Q: What does PET-OMat-S (machine-learned potential) give for Al$_9$Ta$_2$Ti [Fmmm] (ε$_{biax}$ = +1% in the (001) plane)?
A: The strain energy E$_s$ is 2.877 meV atom⁻¹ and the ⟨σ$_∥$⟩ (tension positive) is 2.855 GPa.

Q: What does PBEsol give for rutile HfO$_2$?
A: The formation enthalpy is -3.63 eV per atom.
Experimentally, HfO2 (monoclinic, P21/c) has a formation enthalpy of -3.9547 eV/atom (298 K).

Q: What does PBE give for Ba$_3$CaO$_8$ [R$\bar{3}$]?
A: The formation enthalpy is -1.79 eV per atom.

Task: estimate the HSE06@PBE result for Ba$_2$BiO$_6$Ta [Pmm2] (ε$_{biax}$ = +3% in the (100) plane).
Answer: theoretical band gap 3.10 eV
In experiments on Ba2BiO6Ta (R-3), the band gap is 3.2 eV (film, 40 nm, optical absorption).

Q: What does r²SCAN give for C54 Si$_2$Ti [Fddd] (uniaxial strain ∥ [001]: +2%)?
A: The density of states within about 0.2 eV of the Fermi energy is 0.353 states/eV per atom.

Q: What does RPBE give for Se$_4$SiSn [C2]?
A: The hole effective mass (harmonic mean over directions) is 1.032 m0.

Task: estimate the HSE06 result for Ga$_2$SSe$_3$Tl$_2$ [P3m1] (1 GPa) (remark: doubtful: the step to a band edge, which was taken from another method's bands, may not hold here).
Answer: theoretical band gap 0.46 eV

Task: estimate the PBE result for BiGaNi$_2$ [Pmn2$_1$].
Answer: a-axis length 4.053 Å, cell length b 6.236 Å, length of lattice vector c 5.171 Å, density ρ 10.06 g/cc, mean nearest-neighbour distance 2.539 Å and minimum distance from Bi to its nearest neighbors 2.753 Å

Task: estimate the LDA result for NiPd [R$\bar{3}$m] (ε$_{biax}$ = +1% in the (0001) plane).
Answer: net magnetization 0.51 μB/atom

Task: estimate the revPBE result for a sheet of GaTe$_2$Tl (remark: doubtful).
Answer: CBM depth below vacuum 3.85 eV

Task: estimate the rev-vdW-DF2 result for PtZnO2 [P4/nmm] (remark: doubtful).
Answer: hole effective mass (harmonic mean over directions) 4.331 m0

Task: estimate the r²SCAN result for Al$_2$O$_6$SrTi [R32] (2.5 GPa).
Answer: theoretical minimum direct band gap 2.202 eV

Task: estimate the PBE+D3 result for As$_2$CdK$_4$ [R$\bar{3}$m].
Answer: hole effective mass (harmonic mean over directions) 1.765 m0

Q: What does GFN1-xTB (tight binding) give for AsGaInP [R3m] (ε$_{biax}$ = +1.5% in the (0001) plane)?
A: The strain energy E$_s$ is 3.812 meV atom⁻¹ and the ⟨σ$_∥$⟩ (tension positive) is 1.632 GPa.

Task: estimate the TPSS result for a sheet of NiBr2.
Answer: maximum atom-resolved spin moment 1.432 μB

Task: estimate the r²SCAN result for GeN$_8$Si$_3$Sn$_2$ [Pm] (uniaxial strain ∥ [001]: +2.4%).
Answer: electron band mass 0.34 m0

Q: What does PBEsol give for a sheet of BrCrO?
A: The theoretical band gap is 0.48 eV.

Task: estimate the r²SCAN+rVV10 result for TlGaTi2S6 [Pmm2].
Answer: hole effective mass (harmonic mean over directions) 0.671 m0

Task: estimate the PBE result for O$_4$SiTi [P$\bar{4}$2$_1$m] (at the lattice parameters of GeSiO$_4$).
Answer: compression modulus 291 GPa

Q: What does PBE+D3(BJ) give for BiSbSeTe$_2$ [P2$_1$/m] (uniaxial strain ∥ [100]: -1.2%)?
A: The distance from tellurium to the furthest atom in its first coordination sphere is 3.072 Å and the mean transverse normal strain is 0.388 %.

Q: What does SCAN give for CNTaZr [R3m]?
A: The density of states within about 0.2 eV of the Fermi energy is 0.282 states/eV per atom and the ⟨v$_F$⟩ is 7.876 10⁵ m/s.

Task: estimate the PBEsol result for Hg$_3$Zn [Fm$\bar{3}$m].
Answer: average volume per atom 21.6 Å³/atom

Task: estimate the PBEsol result for AlTi [P$\bar{6}$m2] (8 GPa).
Answer: average volume per atom 15.2 Å³/atom

Q: What does PBEsol give for Ge$_2$NiPd$_3$Si$_2$ [Pm] (ε$_{biax}$ = -1% in the (001) plane)?
A: The density of states within about 0.2 eV of the Fermi energy is 0.279 states/eV per atom, the strain energy E$_s$ is 2.141 meV atom⁻¹ and the ⟨σ$_∥$⟩ (tension positive) is -2.257 GPa.